Within DFT-HSE06, CuAlSnSe4 (copper aluminum tin selenide) (I-4) is found to have a calculated smallest direct gap of 1.799 eV and a median optical transition energy of 5.843 eV. ZnIn2GeAs4 (I-42m) was studied in PBEsol0, where its mean atomic volume equals 25 Å³ per atom. Within DFT-PBEsol, CV2 (Pbcn) is found to have a mean atomic volume of 11 Å³ per atom. Experiment gives it a volume of 10.99 Å³/atom (diffraction). Nb3TeI7 (P3m1) was studied in RS-DDH, where its calculated smallest direct gap equals 1.058 eV. Sc2MnNi3 (Cmmm) (+1.6% uniaxial strain along [001]) was studied in DFT-PBEsol, where its magnetic moment per atom equals 0.7 μB per atom. Co4Pt5Cu (P4/mmm) was studied in DFT (LDA), where its mean atomic volume equals 13 Å³ per atom. Within DFT-PBEsol, intermetallic V15Co (Cmmm) is found to have a Debye characteristic temperature from elastic data of 337.8 K. Within PBEsol+D3, rutile stannic oxide (P42/mnm) (strained +2.25% in shear between [110] and [001]) is found to have a calculated electronic band gap of 0.4 eV. In the lab, unstrained SnO2 (rutile, P42/mnm) shows a band gap of 3.8 eV (powder, UV-vis-NIR diffuse reflectance).